Compound  Symmetry  Case  Theory  Mean atomic volume [Å3/atom]  experiment
Ba2CuSe6Te  I4/m  at 1 gigapascals  r2SCAN  28.1  -
Al2GaInSb4  P1  P1-ordered, unlike-pair fraction 50%  r2SCAN  30.7  -
Ge2Sc2Te5  P-3m1  +1.2% (0001) biaxial strain  LDA  27.5  -
Co2InSb  C2/m  -1.5% biaxial strain in the (100) plane  PET-OMAD-S (machine-learned potential)  15.7  -
CoNi2PtSi4  Pm  -  PBE  12.9  -
tetragonal BaO3Ti  -  +0.75% (001) biaxial strain  PBEsol  12.7  unstrained BaO3Ti (P4mm): volume = 12.86 Å³/atom (diffraction)
CsSnClI2  Pmmm  -0.5% uniaxial strain along [010]  PBE  43.8  -
Co6TaTi  P4/mmm  +1% axial strain in the [100] direction  PET-OMat-S (machine-learned potential)  11.8  -
inverse perovskite CInTi3  -  -  rSCAN  15.1  -
Mg4S2SeTe  P3m1  -  PBEsol  25.9  -
CaO2Zn  R3m  -  rigid-ion Morse (force field)  14.9  -
HS2Ti  Cmcm  -  r2SCAN  15.2  -
NiPt3Si4  Pm  +1% (001) biaxial strain  PET-MAD-S 1.6 (machine-learned potential)  14.5  -
HfTaV4  R-3m  -1.5% (11-20) biaxial strain  PET-MAD-S 1.6 (machine-learned potential)  15.4  -
Co2MnNi2Pt2Ru  P4/mmm  -  r2SCAN  12.8  -
Au3Ge3In2Pd2  P2/m  -  PET-OMat-S (machine-learned potential)  19.7  -
Nb3Se8Ta  Cmmm  -  PBEsol  22.7  -
Au2O3Te  Pma2  -  rev-vdW-DF2  17.0  -
AgAuO  P4/mmm  -  SevenNet-0 (machine-learned potential)  15.5  -
CoPtSi2  P2_1  -2% (001) biaxial strain  PBE  12.8  -
wurtzite InN  P6_3mc  at 1.5 gigapascals  GFN1-xTB (tight binding)  17.1  InN (P63mc) at ambient pressure: volume = 15.39 Å³/atom (diffraction)
PbGeO4  Cmmm  -  PBE  12.4  -
B4GaP5  Cm  -  PBE+D3(BJ)  12.9  -
Fe2SnV  I4/mmm  +0.5% (100) biaxial strain  SevenNet-l3i5 (machine-learned potential)  13.4  unstrained Fe2SnV (Fm-3m): volume = 13.23 Å³/atom (diffraction)
vacancy-ordered double perovskite Cl6Cs2Te  -  -0.8% axial strain in the [110] direction  PET-MAD-S 1.6 (machine-learned potential)  32.5  unstrained Cl6Cs2Te (Fm-3m): volume = 31.65 Å³/atom (diffraction)
Cr3CuO8Y  P3m1  -  PBE+U  11.9  -
MgCo6Ge6  P6/mmm  -1.5% biaxial strain in the (0001) plane  PET-OMAD-S (machine-learned potential)  12.4  unstrained MgCo6Ge6 (P6/mmm): volume = 13.27 Å³/atom (diffraction)
CaMnO2  C2/m  -  rigid-ion Morse (force field)  12.3  -
S6SnTaTi  P3m1  at 4 gigapascals  LDA  17.8  -
B4Co2Mo  Immm  +3% (010) biaxial strain  PET-MAD-S 1.6 (machine-learned potential)  8.4  unstrained B4Co2Mo (Immm): volume = 8.34 Å³/atom (diffraction)
AlN2Sc  Cm  -  PBEsol  9.8  -
RuPt  R-3m  +1% biaxial strain in the (0001) plane  LDA  14.1  -